Calculated properties

| Crystal | Space group | System | expt. | Method | Result |
|---|---|---|---|---|---|
| ordered Mg0.25Zn0.75S0.25Te0.75 | R3m, no. 160 | - | - | TPSSh | theoretical minimum direct band gap 1.940 eV |
| AgInI4 | I-4 | - | - | PBE0 | theoretical minimum direct band gap 3.860 eV |
| barium molybdate | Cmcm, no. 63 | - | BaMoO4 (scheelite, I41/a): optical gap = 4.5 eV (powder, ball-milled 5 h at 500 rpm, crystallite size 24 nm, UV-Vis absorption) | HSE06 hybrid DFT | theoretical minimum direct band gap 5.519 eV |
| AgBiSe | Pnma, no. 62 | - | - | HSE06 hybrid DFT | theoretical minimum direct band gap 0.212 eV |
| Ba2SnPbO6 | C2/m | -2% uniaxial strain along [100] | - | HSE06 hybrid DFT | theoretical minimum direct band gap 1.535 eV; E_strain 3.875 meV/atom; uniaxial tensile stress (negative in compression) -4.230 GPa |
| BeHgZn2S4 | R3m, no. 160 | - | - | HSE06 hybrid DFT | theoretical minimum direct band gap 2.033 eV |
| Ag2CdSiTe4 | I-42m | on the lattice of Ag2ZnSiTe4 | - | PBE0 | theoretical minimum direct band gap 1.844 eV |
| Ti2SiGe3 | P3m1 | on the lattice of Sn2SiGe3 | - | optPBE-vdW | theoretical minimum direct band gap 0.414 eV |
| chalcopyrite BeSiN2 | I-42d | +1% biaxial strain in the (110) plane | - | DFT (PBEsol) | theoretical minimum direct band gap 3.407 eV |
| copper(I) tetracyanoborate | P-43m, no. 215 | - | - | GW (G0W0@LDA) | theoretical minimum direct band gap 5.353 eV |
| Ba3STe2 | I4/mmm, no. 139 | - | - | MVS | theoretical minimum direct band gap 2.346 eV |
| CaPtAs2O8 | C2/m, no. 12 | - | - | GW (G0W0@r2SCAN) | theoretical minimum direct band gap 3.943 eV |
| LaPdSb | F-43m, no. 216 | - | - | HSEsol | theoretical minimum direct band gap 1.354 eV |
| H | Pa-3 | at 4 GPa | H2 (P63/mmc) at ambient pressure: band gap = 14.5 eV (vacuum-ultraviolet absorption) | HSE06+D3 | theoretical minimum direct band gap 11.30 eV |
| Cs2K2ZnAs2 | R-3m, no. 166 | constrained to the Cs2K2ZnSb2 lattice | - | r2SCAN meta-GGA | theoretical minimum direct band gap 0.916 eV |
| LaGaSe2 | P2_1, no. 4 | +3% biaxial strain parallel to (001), zero out-of-plane strain | - | SCAN | theoretical minimum direct band gap 1.109 eV |
| NaLuO2 | P6_3/mmc, no. 194 | under 2 GPa | - | DSH | theoretical minimum direct band gap 7.253 eV |
| ordered Cd0.75Mg0.25S0.5Te0.5 | P3m1, no. 156 | under 6 GPa | - | r2SCAN0 | theoretical minimum direct band gap 1.962 eV |
| ordered Sn0.1Ge0.3Si0.6 | R3m, no. 160 | -1.2% (0001) biaxial strain | - | HSE06 hybrid DFT | theoretical minimum direct band gap 0.964 eV; E_strain 4.013 meV/atom; average in-plane stress (tensile positive) -2.455 GPa |
| CaMgGe | F-43m | - | - | GW (G0W0@r2SCAN) | theoretical minimum direct band gap 1.874 eV |
| AlGa2PAs2 | I-4m2, no. 119 | uniaxial [100] strain of +3% | - | TPSSh | theoretical minimum direct band gap 1.800 eV |
| NaRhS2 | P-3m1, no. 164 | - | - | r2SCAN meta-GGA | theoretical minimum direct band gap 1.361 eV |
| Ca4AsTe2Cl | I4/mmm | - | - | HSE06 hybrid DFT | theoretical minimum direct band gap 2.352 eV |
| LaBrClI | Pm | +1.12% shear strain between [100] and [010] | - | HSE06 hybrid DFT | theoretical minimum direct band gap 3.918 eV; E_strain 0.253 meV/atom; shear stress 0.223 GPa |
| CsPbSe3 | P-1, no. 2 | - | - | DSH | theoretical minimum direct band gap 1.558 eV |
| Cu2Te | P63/mmc | - | - | HSE06 hybrid DFT | theoretical minimum direct band gap 0.308 eV |
| aluminum monosulfide | R-3m, no. 166 | - | - | r2SCANh | theoretical minimum direct band gap 3.381 eV |
| TiO2 | Ibam | - | TiO2 (anatase, I41/amd): smallest direct gap = 3.98 eV (experiment quoted from earlier work) | DFT-LDA | theoretical minimum direct band gap 3.425 eV |
| SrCaGe2Se4 | P2/m | - | - | r2SCAN meta-GGA | theoretical minimum direct band gap 1.629 eV |
| CdSbP | I2_12_12_1, no. 24 | - | - | HSE06 hybrid DFT | theoretical minimum direct band gap 1.444 eV |
| Na3HF2 | Immm, no. 71 | uniaxial [001] strain of -1.6% | - | HSE06 hybrid DFT | theoretical minimum direct band gap 6.966 eV |
| CuAl4InO8 | R3m, no. 160 | constrained to the CuAl4GaO8 lattice | - | HSE06 hybrid DFT | theoretical minimum direct band gap 2.376 eV |